Q: What does PET-OMat-S (machine-learned potential) give for MgLiN [F-43m, #216]?
A: The volume per atom is 10.5 Å^3/atom.

Task: estimate the PBEsol result for Ta7NbC2N2 [Pm] (-3.6% biaxial strain in the (010) plane).
Answer: volume per atom 12.8 Å^3/atom

Task: estimate the rigid-ion Morse (force field) result for ZrO2 [P42/nmc] (+2.4% uniaxial strain along [110]) (remark: doubtful).
Answer: volume per atom 11.2 Å^3/atom
As measured, unstrained ZrO2 (P42/nmc) has a volume of 11.16 Å³/atom (diffraction).

Task: estimate the PBEsol result for Pt4SiGe3 [Pm, #6].
Answer: volume per atom 15.9 Å^3/atom

Task: estimate the PBEsol result for CsNaLi2Cl6 [P4/mmm, #123] (pressure: 4.5 GPa).
Answer: volume per atom 20.2 Å^3/atom

Q: What does GFN1-xTB (tight binding) give for Pt2SSe3 [Pm, #6] (remark: doubtful: it relaxed to a cell whose proportions differ from the given one's by over 8%)?
A: The volume per atom is 19.1 Å^3/atom.

Task: estimate the PBEsol result for Sr2ZrTiO6 [I4/m] (-1.5% biaxial strain in the (110) plane).
Answer: volume per atom 12.5 Å^3/atom

Task: estimate the MACE-MPA-0 (machine-learned potential) result for Pt5NiGe3Si [Amm2, #38] (uniaxially strained by -3% along [100]).
Answer: volume per atom 15.6 Å^3/atom

Q: What does PBEsol give for β-K2Hg3Ge2S8?
A: The volume per atom is 25.8 Å^3/atom.
Experimentally, K2Hg3Ge2S8 (C2) has a volume of 25.76 Å³/atom (293 K, diffraction).

Q: What does MACE-MPA-0 (machine-learned potential) give for LaLuO3 [C2/m, #12] (uniaxially strained by -0.75% along [010])?
A: The volume per atom is 14.8 Å^3/atom.

Task: estimate the rVV10 result for Si2GeSn [P3m1, #156].
Answer: volume per atom 24.9 Å^3/atom

Task: estimate the r2SCAN+rVV10 result for B2S3 [R-3c].
Answer: volume per atom 17.8 Å^3/atom
Experimentally, B2S3 (P21/c) has a volume of 20.04 Å³/atom (diffraction).

Task: estimate the SevenNet-0 (machine-learned potential) result for Au6BSi2 [P-62m, #189].
Answer: volume per atom 17.5 Å^3/atom

Q: What does PBEsol give for RuCoSi2 [P21, #4]?
A: The volume per atom is 11.9 Å^3/atom.

Task: estimate the PBEsol result for InGaAs2 [Cm, #8] (uniaxially strained by +0.8% along [010]).
Answer: volume per atom 25.4 Å^3/atom

Task: estimate the PBEsol result for NaLiMg2F6 [Amm2, #38] (-1% (100) biaxial strain).
Answer: volume per atom 10.3 Å^3/atom